{"formula": "chalcopyrite CuInSe2", "case": "+2.4% biaxial strain in the (100) plane", "experimental value": "unstrained CuInSe2 (chalcopyrite, I-42d): band gap = 1.02 eV (300 K)", "xc": "DFT (LDA)", "theoretical energy gap [eV]": 0.00}
{"formula": "hexagonal WMoSe2Te2", "sg": "P-6m2", "case": "+2.4% biaxial strain in the (0001) plane", "xc": "GW (G0W0 from PBE)", "remark": "doubtful: the step to a band edge, which was taken from another method's bands, may not hold here", "theoretical energy gap [eV]": 0.67}
{"formula": "B20 CoSi", "sg": "P213", "xc": "DFT (r2SCAN)", "mean atomic volume [A^3/atom]": 10.5}
{"formula": "Zr3TiO8", "sg": "Amm2", "case": "at 8 GPa", "xc": "DFT (r2SCAN)", "remark": "doubtful", "electron effective mass [m0]": 1.37}
{"formula": "orthorhombic BaSrZr2O6", "sg": "Amm2", "case": "+3.6% biaxial strain in the (001) plane, other dimensions held", "xc": "DFT-PBEsol", "mean nearest-neighbour distance [angstrom]": 2.234, "shortest Zr nearest-neighbour distance [angstrom]": 2.086, "distance from Zr to its farthest first-shell neighbor [angstrom]": 2.178}
{"formula": "orthorhombic ordered Nb0.75Ta0.25O2", "sg": "C222", "case": "+2.25% shear strain between [100] and [001]", "xc": "revTPSS", "N(E) within ~0.4 eV of EF [states/eV per atom]": 0.194}
{"formula": "cubic MgZnSc4O8", "sg": "F-43m", "case": "-1.2% uniaxial strain along [001]", "xc": "DFT (r2SCAN)", "orientationally averaged effective hole mass (harmonic average) [m0]": 1.429, "strain energy Es [meV per atom]": 0.909, "tension-positive uniaxial stress [GPa]": -1.888}
{"formula": "NbO", "sg": "Pm-3m", "experimental value": "volume = 12.44 Å³/atom (diffraction)", "xc": "r²SCAN+rVV10", "mean atomic volume [A^3/atom]": 12.4}
{"formula": "Mg2Si", "sg": "Fm-3m", "experimental value": "volume = 21.34 Å³/atom (diffraction)", "xc": "r²SCAN+D3(BJ)", "mean atomic volume [A^3/atom]": 20.7}
{"formula": "orthorhombic AlB6N6P", "sg": "Fmm2", "xc": "GFN1-xTB (tight binding)", "mean atomic volume [A^3/atom]": 11.5}
{"formula": "monoclinic PtPdNi2Si4", "sg": "Pm", "case": "+1.6% biaxial strain in the (010) plane", "xc": "DFT-PBEsol", "cell length a [angstrom]": 5.428, "length of lattice vector b [angstrom]": 3.356, "cell parameter along the c axis [angstrom]": 5.880, "density [g cm⁻³]": 8.234, "mean nearest-neighbour distance [angstrom]": 2.330, "shortest Si nearest-neighbour distance [angstrom]": 2.303}
{"formula": "WCrO6", "sg": "P4/mmm", "xc": "PET-OMat-S (machine-learned potential)", "remark": "without LO-TO splitting", "top zone-centre optical mode [cm⁻¹]": 692}
{"formula": "TiSiC2", "sg": "P3m1", "case": "P3m1 order with 12% unlike pairs", "xc": "DFT-PBEsol", "density [g cm⁻³]": 3.577, "mean nearest-neighbour distance [angstrom]": 1.938, "cell length a [angstrom]": 3.190, "cell parameter along the c axis [angstrom]": 21.06}
{"formula": "orthorhombic TiTaSiGe", "sg": "Pmmm", "case": "-1% biaxial strain in the (001) plane", "xc": "DFT (r2SCAN)", "mean atomic volume [A^3/atom]": 15.6}
{"formula": "chalcopyrite LiInSe2", "xc": "SCAN", "electron effective mass [m0]": 0.24}
{"formula": "layered perovskite K2NiF4", "experimental value": "ordered moment = 2 μB (K2NiF4 type, for Ni)", "xc": "PBE+U", "maximum site-projected spin moment [μB]": 1.812}
{"formula": "SnSe", "case": "sheet", "xc": "DFT (LDA)", "CBM depth below vacuum [eV]": 3.76}
{"formula": "tetragonal SrBaNb2O6", "sg": "P4/mmm", "xc": "DFT (r2SCAN)", "N(E) within ~0.2 eV of EF [states/eV per atom]": 0.242}
{"formula": "cubic In4AsN3", "sg": "P-43m", "xc": "GFN1-xTB (tight binding)", "mean atomic volume [A^3/atom]": 19.4}
{"formula": "trigonal Ag2CeAs2", "sg": "P-3m1", "xc": "DFT-PBEsol", "orientationally averaged effective hole mass (harmonic average) [m0]": 0.842}
{"formula": "trigonal ordered PtSe1.5Te0.5", "sg": "P-3m1", "case": "-2% biaxial strain in the (0001) plane", "xc": "r²SCAN+D3(BJ)", "theoretical energy gap [eV]": 0.00}
{"formula": "orthorhombic ordered Hf0.25Ti0.75Si", "sg": "Pmmm", "case": "+4.5% biaxial strain in the (001) plane", "xc": "DFT (r2SCAN)", "cell length a [angstrom]": 3.868, "length of lattice vector b [angstrom]": 4.480, "cell parameter along the c axis [angstrom]": 7.342, "density [g cm⁻³]": 5.670, "mean nearest-neighbour distance [angstrom]": 2.649, "shortest Hf nearest-neighbour distance [angstrom]": 2.713}
{"formula": "NbW", "sg": "Cmmm", "xc": "DFT-PBE", "density [g cm⁻³]": 13.60, "mean nearest-neighbour distance [angstrom]": 2.795, "cell length a [angstrom]": 3.235, "length of lattice vector b [angstrom]": 4.559, "cell parameter along the c axis [angstrom]": 4.582, "average Nb-site bond length (8 nearest neighbors) [angstrom]": 2.800}
{"formula": "CuTe", "case": "two-dimensional structure", "xc": "DFT-PBEsol", "cell length a [angstrom]": 3.167, "length of lattice vector b [angstrom]": 3.950, "mean nearest-neighbour distance [angstrom]": 2.574, "thickness between the outermost atoms [angstrom]": 3.837}
{"formula": "orthorhombic Cs2S3", "sg": "Cmc21", "case": "on the lattice of Cs2Se3", "xc": "HSE06@PBE", "theoretical Eg (direct) [eV]": 2.484}
{"formula": "trigonal InAlPSb", "sg": "P3m1", "case": "+1.5% biaxial strain in the (11-20) plane", "xc": "PET-OMAD-S (machine-learned potential)", "remark": "without LO-TO splitting", "top zone-centre optical mode [cm⁻¹]": 386}
{"formula": "Li2CuW2O8", "sg": "P-1", "case": "+3% uniaxial strain along [100], other dimensions held", "experimental value": "Li2CuW2O8 (P-1): ordered moment = 0.65 μB (for Cu, at 1.5 K, by neutron diffraction, on a polycrystal)", "xc": "revPBE", "maximum site-projected spin moment [μB]": 0.566}
{"formula": "hexagonal Li2MgSn", "sg": "P63/mmc", "xc": "DFT-PBEsol", "lowest zone-center optical phonon frequency (negative if imaginary) [cm⁻¹]": 31.30}
{"formula": "wurtzite GaSb", "sg": "P63mc", "xc": "PET-MAD-S 1.6+D3(BJ) (machine-learned potential)", "mean atomic volume [A^3/atom]": 28.4}
{"formula": "tetragonal EuPdPtAs2", "sg": "P4/nmm", "xc": "MACE-MPA-0 (machine-learned potential)", "mean atomic volume [A^3/atom]": 19.9}
{"formula": "PbSi4C5", "sg": "R3m", "xc": "SevenNet-l3i5 (machine-learned potential)", "lowest zone-center optical phonon frequency (negative if imaginary) [cm⁻¹]": 73.96}
{"formula": "monoclinic TiIr2PtSi4", "sg": "Pm", "xc": "SCAN", "N(E) within ~0.2 eV of EF [states/eV per atom]": 0.454}